DFT results

With DD-r²SCANH with spin-orbit coupling, we obtain for olivine-type Mg2GeS4 a computed band gap of 4.13 eV.
Calculations on lead-tin yellow type I (Pb2SnO4) (space group #135) with hybrid DFT (HSE06) yield a computed band gap of 3.26 eV.
With hybrid DFT (HSE06), we obtain for HfIn2Br6 (space group #148) a computed band gap of 3.37 eV.
Calculations on SnSrO2 (space group #59) with DD-r²SCANH with spin-orbit coupling yield a computed band gap of 2.36 eV.
Calculations on GeSe (germanium monoselenide) (space group #63) with hybrid DFT (HSE06) yield a computed band gap of 0.77 eV. Experimentally, GeSe (Pnma) has a band gap of 1.08 eV (powder, optical reflectance).
Calculations on Cs10TaAsS8Cl4 (space group Imm2) with HSEsol yield a computed band gap of 3.56 eV.
With evGW0, we obtain for AlGa3P4 (space group #121) a computed band gap of 2.53 eV.
With hybrid DFT (HSE06), we obtain for SrAu2Se2 (space group I41/amd) a computed band gap of 2.40 eV.
Calculations on rock salt magnesium selenide with DD-RSH-CAM with spin-orbit coupling yield a computed band gap of 2.95 eV. Experiment gives MgSe (zinc blende, F-43m) a band gap of 4.05 eV (300 K).
With DFT (r2SCAN), we obtain for Zr3Rh4Ga8 (space group Fm-3m) a computed band gap of 0.00 eV.
With DFT (r2SCAN), we obtain for InAg2Te3 (space group #9) a computed band gap of 0.00 eV.
With DD-r²SCANH with spin-orbit coupling, we obtain for Sr2OCl2 (space group #72) a computed band gap of 6.67 eV.